DFT-r2SCAN gives Sr4RuO6 in R-3c a bulk modulus of 106 GPa.
DFT-r2SCAN gives NiCuSi2 in Cmcm a volume of 12.6 Å³/atom.
r2SCAN+rVV10 gives Ni2HfZrS6 in P3m1 a volume of 19.1 Å³/atom.
DFT-r2SCAN predicts that CoTiN2 in P3m1 has a largest atomic moment of 1.95 μB, a magnetisation of 0.00 T, a size of the spin polarisation at Fermi level of 0.00 % and a lead of parallel spins over the best other order of -50 meV per magnetic atom.
DFT-r2SCAN gives cubic RbNbO3 in No. 227 a bulk modulus of 135 GPa.
the RPA on the bulk modulus (on r2SCAN's orbitals) gives cubic Zn4B6O13 in No. 217 a bulk modulus by the RPA of 201 GPa. Measurements on Zn4B6O13 (I-43m) find a bulk modulus of 196 GPa (from ultrasonic elastic constants).
DFT-r2SCAN predicts that orthorhombic Zn3HfO5 in No. 57 has a magnetic moment of 0.00 μB/atom.
DFT-r2SCAN gives orthorhombic B19 TiNi a density of 6.62 g/cm³, an energy above competing phases of 25 meV/atom, a cohesive energy of 5.04 eV/atom and a states at Fermi level of 0.80 per eV per atom. Measurements on TiNi (high-temperature phase, Pm-3m) find a density of 6.45 g/cm³ (Nitinol, near-equiatomic).
DD-r2SCANH with spin-orbit coupling gives cubic SrO in No. 205 an excess of the least direct gap over the band gap by DD-r2SCANH of 0.00 eV.
DFT-HSE06 predicts that trigonal Ti2TcO6 in No. 162 has a calculated least direct gap of 2.64 eV.
DFT-r2SCAN predicts that monoclinic AgHg6InSi4O4F24 in No. 5 (no spin) has a density of 7.00 g/cm³ and a cohesive energy of 3.81 eV/atom.
r2SCAN+U gives tetragonal Sr2CrF6 in No. 127 a magnetic moment of 0.00 μB/atom.
DFT-r2SCAN predicts that tetragonal RhPd2 in No. 139 has a volume of 14.5 Å³/atom.
DFT-r2SCAN gives hexagonal Nb2Mn3Fe in No. 194 a calculated band gap of 0.00 eV.
DFT-HSE06 predicts that monoclinic AgCuAl2S4 in No. 7 has a calculated band gap of 3.19 eV.
r2SCAN+U predicts that CuBe4O5 in P42/mmc has a volume of 7.6 Å³/atom.
DFT-r2SCAN predicts that tetragonal Ni4Pd11In in No. 139 has a bulk modulus of 179 GPa.
DFT-r2SCAN predicts that tetragonal CsScO2 in No. 122 has a bulk modulus of 51 GPa.
HSE06 fit to orders gives triclinic Cs3CoFe3O8 in No. 1 (transition: Curie) (remark: from a doubtful fit) a mean-field Curie temperature by the fit to orders in HSE06 of 1953 K, a Curie-Weiss temperature by the fit to orders in HSE06 of -2576 K and a magnon bandwidth by the fit to orders in HSE06 of 302 meV.
DFT-HSE06 predicts that monoclinic Sc5AsP3 in No. 8 has a magnetic moment of 0.00 μB/atom.
DFT-r2SCAN gives trigonal Pd2Al3O7 in No. 143 a formation energy of -2.19 eV/atom.
PBEsol+DMFT at 600 K with U = 3.7 eV and a fixed double counting, paramagnetic predicts that rhombohedral Ti9N in No. 166 (u: 3.7, double counting: fixed, bands: pbesol, kelvin: 600) has a paramagnet's gap by DMFT of 0.0 eV, a mass enhancement by DMFT of 1.24, an electronic heat capacity coefficient γ by DMFT, per formula unit of 43.9 mJ/(mol K²), a paramagnet's largest lasting local moment along one axis by DMFT of 0.27 μB and a largest instantaneous local moment along one axis by DMFT of 1.70 μB.
diffusion Monte Carlo on cohesion (with LDA's fixed nodes) gives rhombohedral AsF5 in No. 155 a cohesive energy by diffusion Monte Carlo of 3.52 eV per atom.
DFT-HSE06 gives cubic LiCuO2 in No. 227 a formation energy of -1.05 eV/atom.